formula; symmetry; case; experiment; functional; result
orthorhombic KV2O4; Pnma; -; -; r2SCAN+U; energy of formation -2.4 eV per atom
rhombohedral KCd4Sb3; R-3m; -; -; HSE; theoretical band gap 0.1 eV
Ta5Ni4P4; I4/m; -; -; r²SCAN; "density 12.25 g/cm³; energy above competing phases -49 meV/atom; cohesive energy 6.38 eV/atom; states at Fermi level 0.35 per eV per atom"
monoclinic Sr2CoRuO6; C2/m; -; -; r2SCAN+U; "largest atomic moment 2.92 μB; magnetisation 0.00 T; lead of parallel spins over the best other order -66 meV per magnetic atom"
α-germanium monotelluride; -; -; optical gap 0.5 eV; HSE; "theoretical least direct gap 0.96 eV; theoretical band gap with spin-orbit coupling 0.63 eV"
Rb2AgVTe4; Fddd; -; -; GGA-PBE; energy of formation -0.6 eV per atom
trigonal Na2BaMn(PO4)2; P-3m1; -; -; r2SCAN+U; energy of formation -2.7 eV per atom
monoclinic PbThO3; C2/m; nonmagnetic calculation; -; r2SCAN+rVV10; energy of formation -2.9 eV per atom
MgAgP; Fddd; -; -; r2SCAN+rVV10; net moment 0.0 μB per atom
Tl2LaBr5; Pnma; -; -; r2SCAN+rVV10; share of Tl s in the valence edge 32 %
AgReO4; I41/a; -; volume 14.18 Å³/atom (297 K, diffraction); r²SCAN; volume 14 Å³ per atom
orthorhombic CePt2B2; Fddd; -; -; r²SCAN; volume 16 Å³ per atom
CoPtO3; R3c; -; -; r2SCAN+U; volume 11 Å³ per atom
trigonal Li2NiCl6; P-31m; -; -; r2SCAN+rVV10; energy of formation -1.2 eV per atom
tetragonal RbV2OSe2; P4/mmm; -; -; HSE; theoretical band gap 0.0 eV
trigonal Co5Zn; P-3m1; -; -; r²SCAN; "density 8.83 g/cm³; cohesive energy 4.16 eV/atom; states at Fermi level 0.91 per eV per atom"